r²SCAN gives monoclinic Bi2InO4F (space group C2/m, monoclinic) a volume of 14 A^3/atom.

PBEsol+D3(BJ) gives In6GaSb7 (space group R3) (remark: doubtful: it includes the strain energy of another functional's geometry) a heat of formation of 0.0 eV/atom.

r²SCAN gives monoclinic YSc2Al2N5 (space group C2/m, monoclinic) ((001) biaxial strain, ε = -0.5%) a cell length a of 5.395 Å, a lattice parameter b of 15.66 Å, a c-axis lattice parameter of 5.422 Å, a density ρ of 4.647 g/cm^3, an avg. NN distance rNN of 2.131 Å and a minimum first-shell distance around Sc of 2.174 Å.

r²SCAN predicts that Ir3Co4 (space group R3m) (remark: doubtful: it includes the strain energy of another functional's geometry) has a heat of formation of 0.1 eV/atom.

DFT-LDA predicts that orthorhombic Na2TlInBr4 (space group Imma, orthorhombic) has a hole effective mass (harmonic mean over directions) of 1.865 m_0.

SevenNet-0 (machine-learned potential) gives LiFeN (space group Pmn21) a heat of formation of -0.4 eV/atom.

EV93 gives trigonal LiTlTiF6 (space group P312, trigonal) a direction-averaged optical dielectric constant of 2.448, a long-wavelength refractive index n∞ averaged over polarisation directions of 1.565 and a birefringence n∥ − n⊥ relative to the optic axis of 0.042.

HSE gives cubic Hf4BO3 (space group Pm-3m, cubic) a calculated Eg of 0.0 eV.

GGA-PBEsol predicts that hexagonal LaZnIn (space group P6_3mc, hexagonal) has a heat of formation of -0.5 eV/atom.

rev-vdW-DF2 gives rhombohedral GeAs2Te4 (space group R-3m, rhombohedral) (+2% [11-20] uniaxial strain) an E_strain of 2.286 meV/atom and an axial stress under uniaxial loading (tensile positive) of 1.310 GPa.

r²SCAN predicts that rhombohedral HgCd3STe3 (space group R3m, rhombohedral) (in the HgZn3STe3 lattice) has a calculated minimum vertical band gap of 0.244 eV.

GGA-PBEsol gives rhombohedral Cd2AlIn3S8 (space group R-3m, rhombohedral) a hole effective mass (harmonic mean over directions) of 1.235 m_0, a Voigt–Reuss–Hill shear modulus of 25.77 GPa, a Young's modulus (Voigt–Reuss–Hill average) of 69.39 GPa, an elastic constant C11 of 121.2 GPa and an elastic constant C12 of 58.97 GPa.

mBEEF predicts that Sr4Ca2SnGeTe8 (space group C2/m) has a calculated minimum vertical band gap of 1.974 eV.

SOGGA predicts that orthorhombic SrNa2SiTe4 (space group I222, orthorhombic) has a heat of formation of -0.7 eV/atom.

rev-vdW-DF2 gives monoclinic NSe (space group P2_1/c, monoclinic) an electron effective mass m* of 0.61 m_0.

optB88-vdW gives rhombohedral BaPb3 (space group R-3m, rhombohedral) ((0001) biaxial strain, ε = +1.6%) a volume of 37 A^3/atom.

CAM-B3LYP gives monoclinic Rb3KZn2Pb2 (space group Pm, monoclinic) ((001) biaxial strain, ε = -0.75%) a calculated Eg of 2.5 eV.

TASK gives NaLiZnS2 (space group P3m1) an electron effective mass m* of 0.29 m_0.

MS-PBEl gives NpP (space group Fm-3m) a magnetic moment per atom of 1.9 Bohr magnetons per atom.

AM05 gives Y3MnAl3Pb2 (space group P-62m) a magnetic moment per atom of 0.2 Bohr magnetons per atom.

GGA-PBEsol gives monoclinic Na3CrH6 (space group C2/m, monoclinic) a density ρ of 1.904 g/cm^3, an avg. NN distance rNN of 1.875 Å, a cell length a of 9.281 Å, a lattice parameter b of 5.369 Å, a c-axis lattice parameter of 5.410 Å and a lattice parameter β (conventional cell) of 124.7 °.

MGGAC predicts that AuSn4InSb4 (space group P2) (at 4.5 GPa) has a DOS near EF (about ±0.2 eV) of 0.441 states/eV per atom.

MS-PBEl predicts that hexagonal Cd2CoSn (space group P6_3/mmc, hexagonal) (remark: doubtful: it includes the strain energy of another functional's geometry) has a heat of formation of 0.1 eV/atom.

r2SCAN+SOC gives SrInSn4 (space group Immm) (remark: doubtful: it includes the strain energy of another functional's geometry) a heat of formation of -0.3 eV/atom.

GGA-PBEsol predicts that Li2Se (space group Pn-3m) has a hole effective mass (harmonic mean over directions) of 2.755 m_0.

GGA-PBEsol gives cubic potassium hexachlorotantalate(IV) (space group Fm-3m, cubic) ((110) biaxial strain, ε = -0.5%) a DOS near EF (about ±0.2 eV) of 0.877 states/eV per atom, an E_strain of 0.377 meV/atom and an average in-plane normal stress (+ tensile, − compressive) of -0.173 GPa.

PET-OMat-S (machine-learned potential) gives orthorhombic HfIr2VO8 (space group C222, orthorhombic) (remark: without LO-TO splitting) a highest-frequency Γ mode without LO–TO splitting of 767 cm^-1.

GGA-PBEsol gives cubic gallium bismide (space group Pm-3m, cubic) a heat of formation of 0.1 eV/atom.

optB88-vdW predicts that IrB2 (space group Pmmn) (at 5 GPa) has a DOS near EF (about ±0.2 eV) of 0.270 states/eV per atom.

PET-OMat-S (machine-learned potential) predicts that monoclinic Ga6SbN2As5 (space group Cm, monoclinic) has a lowest Γ-point phonon frequency excluding acoustic modes (imaginary reported as negative) of 32.66 cm^-1.

HSEsol predicts that LaPtGa2 (space group Cmmm) (-4.5% biaxial strain in the (010) plane) has a DOS near EF (about ±0.2 eV) of 0.373 states/eV per atom.

r2SCAN+D3(BJ) gives monoclinic C3H5N3O4 (space group Cc, monoclinic) a lattice parameter b of 17.30 Å, a c-axis lattice parameter of 8.987 Å, a density ρ of 1.784 g/cm^3, an avg. NN distance rNN of 1.125 Å, a lattice parameter β (conventional cell) of 90.19 ° and a minimum first-shell distance around H of 1.023 Å. Experimentally, C3H5N3O4 (Cc) has a = 3.622, b = 17.385, c = 9.026 Å (single crystal, 173 K, single-crystal X-ray diffraction, on the paper's own axes).